Computed values

MgSc3O in No. 221, +4.5% shear strain between [110] and [001]
functional: revTPSS
electronic density of states near the Fermi level (within about 0.2 eV): 0.549 states/eV per atom
E_strain: 8.603 meV/atom
shear stress component: 3.430 GPa

2H-WS2 in No. 194, at 6 GPa
functional: GFN1-xTB (tight binding)
V/N: 15.8 A^3/atom
expt.: WS2 (P63/mmc) at ambient pressure: volume 17.68 Å³/atom (diffraction)

Al5BiAs2Se3 in No. 25
functional: DFT-PBEsol
formation energy per atom: -0.46 eV per atom

Ti5Fe in No. 123
functional: PET-OMat-S (machine-learned potential)
formation energy per atom: -0.10 eV per atom

Pb3HgS2Se2 in No. 160
functional: SevenNet-0 (machine-learned potential)
V/N: 27.5 A^3/atom

AgInSn in No. 131
functional: optB86b-vdW
electronic density of states near the Fermi level (within about 0.2 eV): 0.388 states/eV per atom

GeCu2O4 in C2/c, +1.2% uniaxial strain along [100]
functional: r2SCAN+D3(BJ)
highest spin magnetic moment among all atomic sites: 0.687 Bohr magnetons
expt.: unstrained GeCu2O4 (I41/amd): ordered moment 0.89 μB (for Cu, 2 K, neutron powder diffraction)

Ruddlesden-Popper Sr3Fe2O6, +1.5% shear strain between [001] and [110]
functional: HISS
remark: not the ground state
magnetic moment per atom: 0.91 μB per atom

Be5STe4 in R3m, -1% biaxial strain in the (10-10) plane
functional: DFT-HSE06
min. optical phonon freq. at Γ (imag. as negative): 50.82 1/cm

YNi4Ge in No. 65
functional: DFT-PBEsol
bulk elastic modulus: 165 GPa

LuRu3B in No. 221
functional: SevenNet-l3i5 (machine-learned potential)
arithmetic mean of the Voigt and Reuss shear moduli: 44.31 GPa
E_VRH: 123.4 GPa
elastic stiffness constant C11: 280.3 GPa
elastic stiffness constant C12: 148.4 GPa
elastic stiffness constant C44: 33.77 GPa
νH: 0.393

Rb3CdH5 in No. 140
functional: revM06
calculated minimum direct band gap: 5.737 eV

Cu2InGaSe4 in No. 121
functional: DFT (LDA)
min. optical phonon freq. at Γ (imag. as negative): 57.21 1/cm

Ag2CdSiS4 in Pmn21
functional: r2SCAN+D4
formation energy per atom: -0.63 eV per atom

Fr2Rb2Cu3AgTe4 in No. 8
functional: HSEsol
hole effective mass (harmonic mean over directions): 0.234 m0
mixing enthalpy with respect to P-3m1 FrRbAg2Te2 and P-3m1 FrRbCu2Te2: 8.350 meV/atom

Cu2InGaS4 in I-4
functional: DFT-PBEsol
min. optical phonon freq. at Γ (imag. as negative): 75.96 1/cm

IrAgSn4 in P4/mmm
functional: r2SCAN+SOC
electronic density of states near the Fermi level (within about 0.4 eV): 0.402 states/eV per atom

MgBeSn2As4 in I-4
functional: SOGGA11
hole effective mass (harmonic mean over directions): 0.141 m0

GaB2P2Sb in No. 156
functional: DFT-r2SCAN
me*: 0.33 m0

Ge in No. 63
functional: GFN1-xTB (tight binding)
V/N: 24.3 A^3/atom
expt.: Ge (Fd-3m): volume 22.64 Å³/atom (298 K, diffraction)

AlInN2 in No. 31
functional: DFT-PBEsol
bulk elastic modulus: 163 GPa

Sc2InAlN4 in No. 6, +0.5% biaxial strain in the (010) plane
functional: DFT-HSE06
calculated minimum direct band gap: 3.102 eV

NiSnF6 in No. 148, at 5 GPa
functional: DFT-r2SCAN
magnetic moment per atom: 0.25 μB per atom

SrAlInSnO6 in No. 146, -2% biaxial strain in the (11-20) plane
functional: DFT-PBEsol
remark: without LO-TO splitting
highest-frequency Γ mode without LO–TO splitting: 601 1/cm